First-principles data

HSE06 hybrid DFT predicts that CH2N2 [Fdd2] has a computed electronic band gap of 7.01 eV.
r2SCAN+rVV10 predicts that RbInO2 [R-3m] has a computed electronic band gap of 2.80 eV.
r2SCAN meta-GGA predicts that AcNi2Bi2 [P4/nmm] has a computed electronic band gap of 0.00 eV.
HSE06 hybrid DFT predicts that YAgTe2 [P3m1] has a computed electronic band gap of 1.79 eV.
In the lab, NbO2F (alloy, Pm-3m) shows a band gap of 3.29 eV (UV-vis diffuse reflectance). HSE06 hybrid DFT gives NbO2F [Cc] a computed electronic band gap of 3.82 eV.
HSE06 hybrid DFT predicts that V2OBr4 [C2/m] has a computed electronic band gap of 0.00 eV.
HSE06 hybrid DFT predicts that Al2BP3O12 [P1] has a computed electronic band gap of 7.74 eV.
r2SCAN+rVV10 gives Ba2Ga2Se [R-3m] a computed electronic band gap of 0.00 eV.
r2SCAN meta-GGA gives TiAu2Zn [P4/mmm] a computed electronic band gap of 0.00 eV.
Experiment gives SrAlSiH (P3m1) an optical gap of 0.63 eV (at an unstated temperature, by optical absorption). DD-r2SCANH with spin-orbit coupling gives SrAlSiH [P3m1] a computed electronic band gap of 1.22 eV.
HSE06 hybrid DFT gives LiAgSO4 [I-4] a computed electronic band gap of 4.55 eV.
r2SCAN meta-GGA predicts that Na2MgO2 [Pnma] has a computed electronic band gap of 2.85 eV.
r2SCAN+rVV10 predicts that K2TlAsS3 [P213] has a computed electronic band gap of 2.18 eV.
HSE06 hybrid DFT predicts that K3VS4 [Pnma] has a computed electronic band gap of 2.60 eV.
Experiment gives AgBiOSe (P4/nmm) a band gap of 0.95 eV (powder, diffuse reflectance). HSE06 hybrid DFT predicts that AgBiOSe [P4/nmm] has a computed electronic band gap of 1.08 eV.
DFT (PBEsol) gives BaNH [I4mm] a computed electronic band gap of 1.56 eV.